formula & space group & system & theory & remark & result & measured \\
\hline
ordered Si₁.₅Ge₀.₅C₃ & Cm & +1.5% biaxial strain in (100), no Poisson relaxation & PBEsol & - & calculated smallest direct gap 0.906 eV & - \\
Ni₅Si & Cmmm & - & MS-PBEl & - & formation energy -0.28 eV per atom & - \\
dipotassium ditelluride (KTe) & Pbam & - & PBEsol & doubtful & mean electronic relative permittivity 8.240; long-wavelength refractive index (mean over directions) 2.870 & - \\
Ba₂BiNbO₆ & C2/m & uniaxial strain ∥ [001]: +0.8% & HSE06 & - & calculated smallest direct gap 3.096 eV & Ba2BiNbO6 (double perovskite, R-3): smallest direct gap 3.24 eV (film, UV-vis transmission and reflection) \\
Mg₂SiGeBi₄ & I-4 & - & r²SCAN & - & calculated band gap 0.00 eV & - \\
V₃Pd₄ & P6/mmm & - & LDA & - & volume 13.4 Å³ per atom & - \\
In₂GaAlP₄ & I-4 & - & r²SCAN+SOC & - & formation energy -0.50 eV per atom & - \\
RbRhTe₂ & P-3m1 & - & TASK & - & hole mass (harmonic mean over directions) 0.990 m_e & - \\
Au₂AgAl & R-3m & - & LDA & - & density of states within about 0.2 eV of the Fermi level 0.235 states/eV per atom; mean Fermi velocity 8.701 10⁵ m/s & - \\
B₂NP & P-4m2 & (110)-plane biaxial strain: +1.2% & GLLB-SC & - & calculated smallest direct gap 2.028 eV & - \\
YPd₂Cd & P6₃/mmc & pressurized to 9 GPa & MN12-SX & - & density of states within about 0.2 eV of the Fermi level 0.362 states/eV per atom & - \\
Al4PAsSb2 & Amm2 & - & LDA & - & formation energy -0.28 eV per atom & - \\
NaLiSrSiO₄ & I-4 & - & r²SCAN & - & hole mass (harmonic mean over directions) 5.450 m_e; highest zone-centre vibration of the computed cell 876.4 cm⁻¹; energy of mixing from Li2SrSiO4 and Na2SrSiO4 in the I-42m structure -14.32 meV/atom & - \\
SrMgZn₂Ge₂ & P-3m1 & - & PET-OMAD-S (machine-learned potential) & without LO-TO splitting & highest zone-center phonon frequency 228 cm⁻¹ & - \\
NbMo₂Al₉ & Fmmm & - & PBEsol & - & density of states within about 0.4 eV of the Fermi level 0.404 states/eV per atom; highest zone-centre vibration of the computed cell 403.0 cm⁻¹ & - \\
2H-stannic sulfide & - & +1.5% [0001]/[11-20] shear strain & rVV10 & - & energy relative to the unstrained cell 0.168 meV/atom; shear stress 0.152 GPa & - \\
Hf2SnNbSe8 & P3m1 & - & PBEsol+DMFT & - & largest lasting moment of a d shell in the paramagnet 0.295 μB; largest instantaneous moment of a d shell 1.723 μB; mass enhancement of the quasiparticles 1.212 & - \\
Y₂IrNi₃ & R-3m & using the Sc₂IrNi₃ cell parameters & HISS & - & calculated band gap 0.00 eV & - \\
CuAgGa₂Br₈ & C2 & pressurized to 3 GPa & PBEsol & without LO-TO splitting & highest zone-center phonon frequency 280 cm⁻¹ & - \\
Be₃ZnSe₄ & P-43m & pressurized to 10 GPa & optB88-vdW & - & lowest optical phonon at the zone centre (negative if imaginary) 96.36 cm⁻¹ & - \\
LaAuSe₂ & C2/m & (001)-plane biaxial strain: -1% & PBEsol & without LO-TO splitting & highest zone-center phonon frequency 234 cm⁻¹ & - \\
LuCuGe & P6₃/mmc & using the LuCuSi cell parameters & HSE06 & - & lowest optical phonon at the zone centre (negative if imaginary) -69.63 cm⁻¹ & - \\
LaInTe₂ & R3m & uniaxial strain ∥ [11-20]: +2% & PBEsol & doubtful & static dielectric constant 27.1 & - \\
wurtzite BP & P63mc & -3.6% uniaxial strain along [0001] & SOGGA11 & - & volume 11.1 Å³ per atom & unstrained BP (F-43m): volume 11.77 Å³/atom (diffraction) \\